Simulation summary

compound	space group	case	method	remark	result	lab value
Sc$_2$AlP$_3$	P$\bar{6}$m2, no. 187	P = 2.5 GPa	PBEsol	-	cell parameter a 3.617 Å; lattice parameter c 9.212 Å; theoretical density 3.339 g/cm³; mean nearest-neighbour (NN) spacing 2.579 Å; shortest Sc–neighbor distance in the first coordination shell 2.604 Å; longest Sc–neighbour distance in the first coordination sphere 2.627 Å	-
beta-CuPd	-	-	PBE	-	cell volume per atom 13.8 Å^3/atom	volume 13.34 Å³/atom (diffraction)
Lu8Te	P-62m	-2% uniaxial strain along [11-20]	r²SCAN	-	mean lateral strain ε$_{lat}$ 0.469 %	-
NiSi	Pmmn, no. 59	P = 4 GPa	PBEsol	without LO-TO splitting	highest-frequency Γ mode without LO–TO splitting 439 1/cm	NiSi (Pnma): highest zone-centre phonon 398 cm⁻¹ (film, Raman scattering at room temperature)
Ti$_2$NbVO$_8$	Cmm2, no. 35	P = 6 GPa	r²SCAN	-	total magnetic moment per atom 0.17 μB/atom	-
SiS$_2$	P2$_1$/c, no. 14	(100)-plane biaxial strain: +1.5%, cell clamped out of plane	PBE+D3(BJ)	-	lowest q = 0 optical phonon frequency ν$_{opt}$ (minus sign if imaginary) 78.79 1/cm	-
LaRhSi$_3$	I4mm, no. 107	-	PBEsol	-	cell parameter a 4.239 Å; lattice parameter c 9.795 Å; theoretical density 6.152 g/cm³; mean nearest-neighbour (NN) spacing 2.519 Å; shortest Rh–neighbor distance in the first coordination shell 2.369 Å; longest Rh–neighbour distance in the first coordination sphere 2.370 Å	a = 4.269, c = 9.829 Å (BaNiSn3 type, powder x-ray diffraction)
hcp Li	P63/mmc	-1% uniaxial strain along [11-20]	optB88-vdW	-	cell volume per atom 19.7 Å^3/atom	unstrained Li (P63/mmc): volume 21.34 Å³/atom (78 K, diffraction)
Co$_4$AgCu$_3$	I4/mmm, no. 139	-	EAM (force field)	-	incompressibility 130 GPa	-
NaLiP2F12	R-3m	-	PBE	-	formation energy per atom -2.71 eV atom⁻¹	-
La$_3$ScO$_6$	R3, no. 146	-	PBE	-	calculated smallest direct gap 3.854 eV	-
TaPtS$_3$Se	-	2D slab, biaxial strain ε$_∥$ = +2%	PBEsol	-	mean nearest-neighbour (NN) spacing 2.424 Å; geometric thickness (center to center of the outermost atoms) 3.158 Å; shortest Ta–neighbor distance in the first coordination shell 2.331 Å; longest Ta–neighbour distance in the first coordination sphere 3.049 Å	-